crystal & symmetry & system & theory & remark & ΔEf [eV/atom] & measured \\
\hline
YTaO4 (yttrium orthotantalate) & Cmc21 & - & hybrid DFT (HSE06) & - & -3.37 & YTaO4 (M' monoclinic, P2/c): formation enthalpy = -2067 kJ/mol (powder, 298 K, oxide melt solution calorimetry with literature oxide enthalpies) \\
LaPd2SbP & P4/nmm & - & r²SCAN+SOC & doubtful: it includes the strain energy of another functional's geometry & -1.04 & - \\
MnO4W & Cmcm & - & DFT (r2SCAN) & not the ground state; doubtful & -2.24 & MnO4W (huebnerite, P2/c): formation enthalpy = -312 kcal/mol (298 K) \\
AgAuPt6 & P4/mmm & 2 + 2 superlattice & MACE-MPA-0 (machine-learned potential) & - & 0.06 & - \\
Ga2Nb2TaW & P4mm & 1 + 1 superlattice & DFT-PBEsol & - & -0.13 & - \\
ordered RbSr0.5Ca0.5As & P-4m2 & - & DFT-PBEsol & - & -0.80 & - \\
Cu3Au-type Cu3Pt & - & - & MACE-MPA-0 (machine-learned potential) & - & -0.14 & formation enthalpy = -43.2 kJ/mol \\
ordered In0.25Ga0.25Al0.5Sb & P222 & - & hybrid DFT (HSE06) & doubtful: it includes the strain energy of another functional's geometry & 0.02 & - \\
TiV2MoN2 & Imm2 & - & r²SCAN+rVV10 & doubtful: it includes the strain energy of another functional's geometry & -0.99 & - \\
BrClILa & Pm & 3 + 3 superlattice & SCAN+rVV10 & doubtful: it includes the strain energy of another functional's geometry & -2.45 & - \\
TaPtSe4 & P-3m1 & 2 + 2 superlattice & HSE06+D3(BJ) & doubtful: it includes the strain energy of another functional's geometry & -0.62 & - \\
BaGaHSn & P3m1 & - & r²SCAN+D3(BJ) & doubtful: it includes the strain energy of another functional's geometry & -0.63 & - \\
Ba3SSe2 & P-3m1 & - & DFT-PBEsol & - & -2.07 & - \\
TaN & P-62m & - & DFT (r2SCAN) & - & -1.37 & TaN (phase not stated): formation enthalpy = -252.3 kJ/mol (298 K) \\
ordered Cr2As0.5P0.5 & P4/mmm & 1 + 1 superlattice & DFT-PBEsol & not the ground state & 0.12 & - \\
2H-NbS2 & P63/mmc & - & HSE06+D3(BJ) & - & -1.27 & NbS2 (phase not stated): formation enthalpy = -356 kJ/mol (298.15 K) \\